Calculated properties

CdCo2GeO5 in P4/nmm, tetragonal by PBE+U → lattice parameter along the a axis 6.759 angstrom, c-axis lattice parameter 4.863 angstrom
ReSeTe, free-standing 2D crystal by DFT (PBEsol) (remark: doubtful) → work function 4.18 eV
alpha-quartz silica in P3121, trigonal, -2.4% equibiaxial strain in (0001) by PW91 → atomic volume 12.3 Å³ per atom [lab value: unstrained SiO2 (P3221): volume = 12.54 Å³/atom (diffraction)]
WC-type NbN in P-6m2 by DFT (PBE) → lowest zone-center optical phonon frequency (negative if imaginary) 514.4 1/cm
anatase titanium dioxide in I41/amd, tetragonal, pressurized to 6 GPa by Buckingham (force field) → atomic volume 11.0 Å³ per atom [lab value: TiO2 (I41/amd) at ambient pressure: volume = 11.17 Å³/atom (diffraction)]
mercury thiogallate in Ama2, orthorhombic by r2SCAN meta-GGA → lattice parameter along the a axis 7.771 angstrom, b 7.807 angstrom, c-axis lattice parameter 10.62 angstrom, density ρ 4.830 g/cm3, average nearest-neighbour interatomic distance 2.309 angstrom, smallest first-neighbour distance of sulfur 2.219 angstrom [lab value: HgGa2S4 (defect chalcopyrite, I-4): density = 5 g/cm³]
KLaZr2O6 in Amm2, orthorhombic by SCAN → formation energy from the elements -3.58 eV/atom
ordered Ge0.5Si0.5C in R3m, rhombohedral by HSEsol → theoretical VBM–CBM gap 1.85 eV
chalcopyrite zinc silicon arsenide by HSE06@PBE → theoretical VBM–CBM gap 1.76 eV [lab value: band gap = 1.7 eV]
C15 ZrMn2 in Fd-3m, spins ferromagnetic by AM05 → theoretical VBM–CBM gap 0.00 eV
tantalum in Im-3m, cubic by DFT (PBEsol) → density of states at the Fermi energy 1.270 states/eV per atom, Fermi-surface average of vF 6.330 10⁵ m/s, isotropic shear modulus μ (Hill approximation) 70.37 GPa, isotropic Young's modulus in the Voigt–Reuss–Hill (VRH) scheme 189.8 GPa, elastic stiffness constant C11 291.1 GPa, elastic stiffness constant C12 168.5 GPa [lab value: shear modulus = 68.65 GPa, Young's modulus = 186 GPa (body-centered cubic, 298 K), C11 = 262 GPa (bcc), C12 = 157.4 GPa (single crystal, 300 K)]
sinoite (disilicon dinitride oxide), +1% equibiaxial strain in (100) by r2SCAN meta-GGA → atomic volume 12.1 Å³ per atom [lab value: unstrained Si2N2O (Cmc21): volume = 11.70 Å³/atom (diffraction)]
RhCo3 in R-3m, rhombohedral by AM05 → density of states N(E) averaged over approximately EF ± 0.2 eV 1.182 states/eV per atom, Fermi-surface average of vF 2.983 10⁵ m/s, spin polarization ratio near the Fermi energy -54.87 %, maximum site-projected spin moment 1.883 Bohr magnetons
B4N3P in P-6m2, hexagonal by PET-OMat-S+D3(BJ) (machine-learned potential) (remark: without LO-TO splitting) → top zone-centre optical mode 1633 1/cm
Zr2NCl in P-6m2, hexagonal by PET-OMat-S (machine-learned potential) → bulk elastic modulus 114 GPa
HfSnS4, free-standing 2D crystal by DFT (PBEsol) → ionization potential (IP) 6.52 eV
ordered CuS0.8Se0.2 in R3m, rhombohedral by DFT (PBE) → density of states N(E) averaged over approximately EF ± 0.2 eV 0.851 states/eV per atom
lithium chromium oxide in C2/m, monoclinic by PBEsol+U → directionally averaged hole effective mass (harmonic mean) 2.294 m₀, maximum site-projected spin moment 2.900 Bohr magnetons [lab value: LiCrO2 (R-3m): ordered moment = 2.68 μB (for Cr, neutron diffraction)]
ordered Ge0.875Si0.125 in P3m1, trigonal, +2% equibiaxial strain in (0001) by r2SCAN meta-GGA → strain energy 10.09 meV per atom, mean biaxial stress (tension positive) 3.460 GPa
27R-SiC in R3m, +1.6% uniaxial strain along [11-20], other dimensions held by DFT (PBEsol) → effective mass of electrons 0.39 m₀ [lab value: unstrained SiC (phase not stated): electron mass = 0.6 m_e (mean value)]
NiFeCo in I4mm, tetragonal by DFT (PBE) → formation energy from the elements 0.00 eV/atom
TlLiI2 in P4/mmm, tetragonal by r2SCAN+rVV10 → effective mass of electrons 0.48 m₀
cubic aluminum phosphide by GFN1-xTB (tight binding) → atomic volume 21.5 Å³ per atom
tetragonal calcium titanate in I4/mcm, tetragonal by GLLB-SC → theoretical VBM–CBM gap 4.40 eV [lab value: CaTiO3 (Pnma): band gap = 3.6 eV (approximate)]